First-principles data

Q: What does hybrid DFT (HSE06) give for Mo3Rh2Pt (P-6m2)?
A: The calculated Eg is 0.0 eV.

Q: What does r2SCAN0 give for Sr2Cu3AgTe4 (#21)?
A: The calculated Eg is 2.1 eV.

Q: What does HISS give for Zn4SSe2Te (#160)?
A: The calculated Eg is 0.0 eV.

Task: estimate the sX-LDA result for Ti4PtS5Se5 (#156).
Answer: calculated Eg 0.0 eV

Task: estimate the HSE12s result for CaRu2P2 (Fmmm).
Answer: calculated Eg 0.0 eV

Task: estimate the DFT (LDA) result for InGa5Sb6 (P3m1) (-3% biaxial strain in the (10-10) plane).
Answer: calculated Eg 0.0 eV

Q: What does PBEsol+DMFT give for Pt2Ni4Al3Ge3 (#139)?
A: The calculated Eg is 0.0 eV.

Q: What does hybrid DFT (HSE06) give for tetragonal Cu2CdGeSe4?
A: The calculated Eg is 0.9 eV.
Experimentally, Cu2CdGeSe4 (I-42m) has a band gap of 1.2 eV (tetragonal stannite, single crystal, 300 K, optical absorption).

Task: estimate the GW (G0W0 from PBE) result for ordered Mg0.25Zn0.75Te (#215) (-3% biaxial strain parallel to (110)).
Answer: calculated Eg 2.2 eV
When unstrained Mg0.25Zn0.75Te (alloy, F-43m) is measured, the band gap is 2.4 eV (UV-vis-NIR transmittance).

Q: What does AM05 give for NbCu2Zn3 (#123)?
A: The calculated Eg is 0.0 eV.

Task: estimate the hybrid DFT (HSE06) result for InGa3TlSb5 (#160).
Answer: calculated Eg 0.0 eV

Task: estimate the optB88-vdW result for HfZrGe2O8 (#119) (-0.8% biaxial strain parallel to (100)).
Answer: calculated Eg 4.5 eV

Task: estimate the hybrid DFT (HSE06) result for RbCdAs (P4/nmm) (on the lattice of KCdAs).
Answer: calculated Eg 1.1 eV

Q: What does WC give for Ga2AlBi3 (#25) (in the unit cell of Ga2AlSb3)?
A: The calculated Eg is 0.0 eV.

Task: estimate the r2SCAN+SOC result for Cd3HgZn2Te6 (#8).
Answer: calculated Eg 0.7 eV

Task: estimate the HSE06+D3(BJ) result for CuSiO3 (#51) (uniaxial strain ε = -1.5% along [010]) (remark: not the ground state).
Answer: calculated Eg 3.8 eV
When unstrained CuSiO3 (dehydrated dioptase, R-3) is measured, the band gap is 3.52 eV (powder, 300 K, UV-VIS reflectance).